Calculated properties

compound; symmetry; theory; remark; result; observed
WSi2; I4/mmm, tetragonal; RPBE on r2SCAN geometries; -; ΔH_f -0.3 eV per atom; formation enthalpy -91.5 kJ/mol (tetragonal)
Nb2F5; Im-3m, cubic; rev-vdW-DF2; "not checked against measurements; has imaginary modes; open d shells are described poorly without a U"; ΔH_f -2.8 eV per atom; -
skutterudite IrP3; Im-3, cubic; RPBE//rev-vdW-DF2; not checked against measurements; ΔH_f (from solid Ir and black phosphorus) -0.7 eV per atom; -
orthorhombic WO2; Pnma, orthorhombic; rev-vdW-DF2; not checked against measurements; ΔH_f -2.1 eV per atom; WO2 (P21/c): formation enthalpy -589.9 kJ/mol (298 K)
NiSi; Pnma; optB86b-vdW on r2SCAN geometries; -; ΔH_f -0.5 eV per atom; formation enthalpy -83.9 kJ/mol (298 K)
WB4; P63/mmc; RPBE//rev-vdW-DF2; not checked against measurements; ΔH_f -0.2 eV per atom; -
PdF3; R-3c, rhombohedral; r2SCAN+rVV10//rev-vdW-DF2; "not checked against measurements; counts from a falsely ferromagnetic state of an element; open d shells are described poorly without a U"; ΔH_f -1.5 eV per atom; Pd2F6 (R-3): formation enthalpy -967.4 kJ/mol (298.15 K, fluorine bomb calorimetry)
Ti4P3; I-43d; optB88-vdW//rev-vdW-DF2; not checked against measurements; ΔH_f (from solid Ti and black phosphorus) -1.2 eV per atom; -
Ta2N; P-31m; RPBE on rescaled r2SCAN geometries; -; ΔH_f -0.8 eV per atom; formation enthalpy -270.7 kJ/mol (298.15 K, combustion bomb calorimetry)
cubic VN; -; optB88-vdW//rev-vdW-DF2; "not checked against measurements; has imaginary modes"; ΔH_f -1.2 eV per atom; formation enthalpy -218 kJ/mol (face centred cubic)
VAl10; Fd-3m, cubic; optB88-vdW//rev-vdW-DF2; -; ΔH_f -0.1 eV per atom; -
Ru5Si3; Pbam; RPBE//rev-vdW-DF2; -; ΔH_f -0.4 eV per atom; -
Co3Si; P63/mmc, hexagonal; optB88-vdW//rev-vdW-DF2; -; ΔH_f -0.2 eV per atom; -
cubic Zn3N2; -; rev-vdW-DF2; not checked against measurements; ΔH_f 0.0 eV per atom; formation enthalpy -0.0468 eV/atom (cubic, 298 K)
tetragonal Zn3P2; -; RPBE//rev-vdW-DF2; not checked against measurements; ΔH_f (from solid Zn and black phosphorus) -0.2 eV per atom; -
CoSb2-type RhP2; -; optB88-vdW//rev-vdW-DF2; not checked against measurements; ΔH_f (from solid Rh and black phosphorus) -0.7 eV per atom; -
Cu2P7; C2/m, monoclinic; RPBE//rev-vdW-DF2; not checked against measurements; ΔH_f (from solid Cu and black phosphorus) -0.1 eV per atom; -
wurtzite CuH; -; rev-vdW-DF2; not checked against measurements; ΔH_f 0.1 eV per atom; formation enthalpy 5.1 kcal/mol (298 K)
NbI3; P63/mcm, hexagonal; rev-vdW-DF2; "not checked against measurements; has imaginary modes; open d shells are described poorly without a U"; ΔH_f (from solid Nb and I₂ gas) -0.7 eV per atom; -
α-WCl6; -; rev-vdW-DF2; "not checked against measurements; has imaginary modes"; ΔH_f -1.0 eV per atom; formation enthalpy -602.5 kJ/mol (298 K)
Pt3O4; Pm-3n, cubic; rev-vdW-DF2; "not checked against measurements; open d shells are described poorly without a U"; ΔH_f -0.5 eV per atom; Pt3O4 (phase not stated): formation enthalpy -39 kcal/mol, or -0.242 eV/atom (298 K)
IrI3; Fddd, orthorhombic; RPBE//rev-vdW-DF2; not checked against measurements; ΔH_f (from solid Ir and I₂ gas) -0.1 eV per atom; -
Nb2N; P-31m, trigonal; DFT-r2SCAN; -; ΔH_f -1.1 eV per atom; formation enthalpy -255.6 kJ/mol (298.15 K, combustion bomb calorimetry)
Sc3P2; Pnma, orthorhombic; RPBE//rev-vdW-DF2; not checked against measurements; ΔH_f (from solid Sc and black phosphorus) -1.3 eV per atom; -
RuP; Pnma, orthorhombic; RPBE//rev-vdW-DF2; "not checked against measurements; has imaginary modes"; ΔH_f (from solid Ru and black phosphorus) -0.6 eV per atom; -
Cu5Zn8; I-43m, cubic; optB88-vdW//rev-vdW-DF2; not checked against measurements; ΔH_f -0.1 eV per atom; formation enthalpy -158 kJ/mol, or -0.126 eV/atom (298 K)
RuO2; P42/mnm, tetragonal; RPBE on rescaled r2SCAN geometries; run without spin, though r2SCAN would give the crystal moments; ΔH_f -0.8 eV per atom; formation enthalpy -306 kJ/mol (tetragonal, 298 K)
W2N; R-3m, rhombohedral; rev-vdW-DF2; not checked against measurements; ΔH_f -0.3 eV per atom; W2N (Fm-3m): formation enthalpy -17 kcal/mol (298 K)
CuO; P42/mmc, tetragonal; optB88-vdW//rev-vdW-DF2; "not checked against measurements; open d shells are described poorly without a U"; ΔH_f -0.8 eV per atom; CuO (monoclinic, C2/c): formation enthalpy -157.3 kJ/mol
NiBr2; R-3m, rhombohedral; rev-vdW-DF2; "not checked against measurements; open d shells are described poorly without a U"; ΔH_f (from solid Ni and Br₂ gas) -0.6 eV per atom; -
V2C; Pbcn, orthorhombic; r2SCAN+rVV10//rev-vdW-DF2; not checked against measurements; ΔH_f -0.6 eV per atom; V2C (β, hexagonal, P63/mmc): formation enthalpy -147.4 kJ/mol (298 K)
cubic Ti2C; -; r2SCAN+rVV10//rev-vdW-DF2; not checked against measurements; ΔH_f -0.8 eV per atom; -